Computed values

O2 Sb2 Se3 Sr2 (C2/c), gap: HSE06, wavelength: 589, thickness: 500 by r²SCAN with spin-orbit coupling, by independent particles and with the shift to HSE06's gap, where absorption reaches 1 per μm (remark: by direct transitions alone, 0.06 eV above the indirect gap) → optical absorption edge (taken at α = 1 μm⁻¹, SOC included) 1.66 eV
cubic K2SiF6 (Fm-3m), element: Si, hole: whole by r²SCAN, with a whole hole → first inflection point of the Si K-edge with a full core hole 1850.2 eV, position of the lowest-energy peak in the silicon K-edge X-ray absorption spectrum calculated with a full 1s core hole 1853.1 eV, Si K-edge XANES first-peak cross section (full core hole) 0.998 Mb, position of the silicon K-edge absorption maximum in the full core-hole (FCH) approximation 1853.1 eV
Pb2DySbO6 (R3) by r2SCAN → mass density 9.05 g cm⁻³, decomposition energy ΔE$_d$ (compound minus competing phases) 18 meV per atom
Br6 Ca1 In1 La1 (P$\bar{6}$) by r2SCAN → formation enthalpy -1.9 eV/atom
As1 Bi1 Sc2 (R$\bar{3}$m) by r2SCAN → r2SCAN resistivity of a square wire of width 8 nm at room temperature 66.3 μΩ·cm
CaZr(BO$_3$)$_2$ (calcium zirconium borate) (R$\bar{3}$) by r2SCAN → effective hole mass m$_h$* along the direction of largest mass 5.69 mₑ, energy separation between the highest and second-highest valence bands at the VBM k-point 0.59 eV, minimum CB to CB+1 separation ΔE$_{min}$ around the CBM 0.34 eV, minimum energy spacing between the highest and second-highest valence bands near the band edge 0.29 eV, splitting between the spin-up and spin-down conduction band minima 0.00 eV, energy separation between the VBM and the opposite-spin valence band edge 0.00 eV
RbSnBr3 (R3c) by r²SCAN+rVV10 with independent particles and HSE06's gap, where absorption reaches 1 per μm → absorption onset (α = 1 μm⁻¹) 2.73 eV
cherepanovite (rhodium monoarsenide) by PBEsol → PBEsol (∂P/∂T)_V at room temperature 5.46 MPa/K
Cl1 I1 O5 Sr1 (Cm) by r2SCAN → mean atomic volume 17 Å^3/atom
BaRe$_2$O$_8$ (barium perrhenate) (I$\bar{4}$m2) by r2SCAN → ε$_∞$ 2.45, frequency of the lowest-lying optic mode at the zone centre -33 cm^-1, ω$_{max}$(Γ) with LO–TO splitting 1026 cm^-1
trigonal magnesium arsenide by HSE06 → mean atomic volume 21 Å^3/atom; vs experimental value: Mg3As2 (Pn-3m): volume = 22.70 Å³/atom (diffraction)
Mo3 Te3 Tl1 (P6$_3$/m) by r²SCAN+rVV10 → magnetization M 0.0 μB/atom
NbSe$_2$ (niobium diselenide) (P6$_3$/mmc), wavelength: 633, thickness: 200 by r²SCAN, from the optical spectrum → intraband plasma frequency 2.75 eV
ThPd2Si2 (I4/mmm) by r2SCAN → mass density 9.32 g cm⁻³, decomposition energy ΔE$_d$ (compound minus competing phases) -78 meV per atom, cohesion energy 5.66 eV/atom, total density of states (TDOS) at E$_F$ 0.42 per eV per atom
Ba4OCl6 (P63mc) by r²SCAN+rVV10 → maximum thickness-mode coupling k_t² for longitudinal bulk acoustic waves 3.5 %, d$_{33}$,max 14.0 pC/N, maximum longitudinal piezoelectric constant e$_{33}$ 0.32 C/m2, maximum e$_{31}$,f 0.28 C/m2, maximum longitudinal piezoelectric voltage coefficient 181.8 mV m/N, maximum energy harvesting figure of merit e$_{31}$,f²/ε 1.1 GPa
N1 Pb1 Pr2 (P6$_3$/mmc) by r2SCAN → mean atomic volume 25 Å^3/atom
SbAsF6 (Fdd2) by r2SCAN → ε$_∞$ 2.45, frequency of the lowest-lying optic mode at the zone centre 27 cm^-1, ω$_{max}$(Γ) with LO–TO splitting 701 cm^-1, mean polar phonon frequency 121 cm^-1
CrB-type YSi (Cmcm) by PBEsol → formation enthalpy -0.9 eV/atom; vs experimental value: formation enthalpy = -135 kJ/mol (298 K)
N3 Ti1 Zr2 (P$\bar{3}$m1) by PBEsol → ω$_{log}$ 32.0 meV, clean-limit London penetration depth 35 nm, clean-limit coherence length 79 nm, superconducting gap anisotropy on the Fermi surface 38 %, twice the first moment of the Eliashberg function α²F(ω) 1093 meV²
Co$_2$O$_3$ (cobaltic oxide) (R$\bar{3}$c) by r2SCAN → static k value 14; vs experimental value: Co2O3 (spinel type): static permittivity = 9.6
F5 K2 Ni1 (P4/mmm) by harmonic phonons (r²SCAN+U, with PBEsol+U's Born charges) → minimum Γ-point optical phonon frequency using r2SCAN with a Hubbard U correction (imaginary modes negative) 95 cm^-1, ω$_{max}$(Γ) (r2SCAN+U, no LO-TO splitting) 596 cm^-1, min ω$_{ph}$(q) over cell-doubling q (r2SCAN+U, < 0 if imaginary) 36 cm^-1, largest imaginary phonon frequency (r2SCAN+U, reported as negative, 0 if none) 0 cm^-1, highest lattice vibrational frequency from r2SCAN with a Hubbard U correction 634 cm^-1, centroid of the r2SCAN+U phonon DOS 250 cm^-1
Al1 F5 Sn1 (Immm) by r2SCAN → mean atomic volume 15 Å^3/atom
Al1 O6 Sn2 Ta1 (P$\bar{3}$1c) by r2SCAN → electron effective mass m* 1.17 mₑ
Cs2AuNbS4 (P21/m) by r²SCAN+rVV10 → formation enthalpy -1.2 eV/atom